Computed values

r2SCAN+rVV10 predicts that an atomically thin sheet of Ni5GaSe2 in I4/mmm (layer number N = 1) has a mean NN distance of 2.354 angstrom, a vertical distance between the top and bottom atoms of 6.503 angstrom and an a of 3.537 angstrom.

r2SCAN gives the neutral point defect V(Sb) (site 8 of 8) in In5Ga3Sb8 in P1 (32 atoms/cell) an average outward movement of the atoms coordinating the defect site of -0.680 angstrom and a maximum atomic displacement in the host lattice of 3.102 angstrom.

r2SCAN predicts that Sc6PtSe5 in C2/m has an a of 6.740 angstrom, a lattice constant b of 11.67 angstrom, a length of lattice vector c of 6.734 angstrom, a ρ of 5.718 g/cm3, a mean NN distance of 2.668 angstrom and a β (conventional cell) of 109.5 deg.

rSCAN gives an atomically thin sheet of WO2F2 in Cc (layer number N = 1) an EA of 6.86 eV.

r2SCAN+SOC predicts that HfV2H4 in I41/a has a DOS within ~0.4 eV of E_F of 0.446 states/eV per atom.

r2SCAN+D3(BJ) gives a (100) slab of YNbSi in P4/nmm (9.9 Å slab) a surface formation energy of 2.16 J/m^2.

LDA predicts that the point defect Pb(Li) in Li2H6PtO6 in P-3 (substitution level 1/6) (remark: doubtful: the moment doesn't fit the electron count, so bands are partly filled on this k-mesh) has a cell spin magnetic moment of 0.539 μB and a maximum local spin moment of 0.092 μB.

PBEsol predicts that the (100) surface of AuAg2 in Immm (8.5 Å film) has a calculated band gap E_g of 0.00 eV.

PBEsol predicts that Mg2CdHgSe4 in I-4 has a hole effective mass m_h* harmonically averaged over directions of 0.294 m₀, a G_VRH of 14.69 GPa, a Hill Young's modulus E_H of 40.10 GPa, a single-crystal elastic constant C11 of 59.84 GPa, a single-crystal elastic constant C12 of 43.57 GPa and a single-crystal elastic constant C13 of 44.02 GPa.

HSE06 predicts that a (100) slab of Rb4GaI5 in I4 (11.2 Å slab) has an ionization potential (IP) of 5.49 eV.

PBEsol predicts that the point defect Pb(Tl) in RbTlI2 in R-3m (substitution level 1/7) (remark: doubtful: the moment doesn't fit the electron count, so bands are partly filled on this k-mesh) has a cell spin magnetic moment of 0.750 μB and a maximum local spin moment of 0.277 μB.

N12-SX predicts that Cs2SiF6 in Fm-3m has a calculated max. energy gap near E_F of 9.641 eV and a calculated highest occupied to lowest unoccupied eigenvalue gap of 9.641 eV.

r2SCAN+D3(BJ) predicts that a (10-11) slab of Ti2N in P-31m (9.7 Å slab) has an electron work function of 2.98 eV.

PET-OMat-S (machine-learned potential) predicts that Zr2Ge in I4/mmm has a lowest zone-center optical phonon frequency (negative if imaginary) of 105.1 1/cm.

r2SCAN predicts that the (010) surface of Tl4SSe in C2/m (4.4 Å film) has an ionization potential (IP) of 4.52 eV.

r2SCAN+D3(BJ) gives the point defect Sn(P) (site 2 of 2) in CsSiP2O7F in P21 (substitution level 1/8) an energy of substitution of 6.65 eV.

PBEsol gives a (11-20) slab of LaFe2Si in R3m (5.9 Å slab) an electron work function of 3.65 eV.

WC gives the point defect Mo(Zr) in Zr2Rh2Au in P4/mbm (substitution level 1/12) a DOS within ~0.4 eV of E_F of 0.717 states/eV per atom.

r2SCAN gives anti-Th3P4-type Gd4Sb3 a DOS within ~0.4 eV of E_F of 0.398 states/eV per atom, a spin polarisation of the electronic states near the Fermi level of 58.88 % and a maximum local spin moment of 7.481 μB.

In the lab, GaTe0.5Se0.5 (alloy, monoclinic, C2/m) shows a band gap of 1.8 eV (nanostructure, photoluminescence). r2SCAN+D3(BJ) gives Cl substituting for Te in Ga2TeSe in P-6m2 (1 in 8) (remark: doubtful) a calculated max. energy gap near E_F of 0.510 eV.

vdW-DF2 predicts that the point defect Cl(Se) in LiH2SeI in Pmma (substitution level 1/8) (remark: doubtful: it includes the strain energy of another functional's geometry) has an energy of substitution of 0.96 eV.

N12-SX predicts that a (110) slab of SrSiAs2 in I-42d (7.5 Å slab) (remark: doubtful: it includes the strain energy of another functional's geometry) has a surface formation energy of 0.53 J/m^2.

r2SCAN predicts that LaRu2AlInB in P4mm has a volume per atom of 17.7 A^3/atom.

B3LYP predicts that Sr substituting for Ba in BaB6 in Pm-3m (1 in 4) (remark: doubtful) has a calculated max. energy gap near E_F of 0.757 eV and a calculated highest occupied to lowest unoccupied eigenvalue gap of 0.757 eV.

AM05 gives the neutral point defect V(Mg) in MgRh2Si in Fm-3m (32-atom supercell, referenced to the pure elements) (remark: doubtful: it includes the strain energy of another functional's geometry) a ΔE_f of 1.02 eV.

EAM (force field) gives a (001) slab of PtPd6Au2 in C2/m (15.8 Å slab) a surface formation energy of 1.46 J/m^2.

HSE06 gives Hf4AlGe7 in C2 a DOS within ~0.4 eV of E_F of 0.179 states/eV per atom.

PBEsol predicts that a (001) slab of Co2Pt in I41/amd (16.4 Å slab) has an electron work function of 5.14 eV.

r2SCAN gives InGa2B2N5 in P1 an average nearest-neighbor distance around B (CN = 4) of 1.639 angstrom.

r2SCAN+rVV10 predicts that an atomically thin sheet of TiSnPtSe6 in P312 (layer number N = 1) has an electron band mass of 0.69 m₀.

HSE06 predicts that Y4Co2NiGa in Pmm2 has a DOS within ~0.4 eV of E_F of 0.585 states/eV per atom.

r2SCAN+D3(BJ)-ATM predicts that Sc2Se in Pnma has a volume per atom of 20.1 A^3/atom.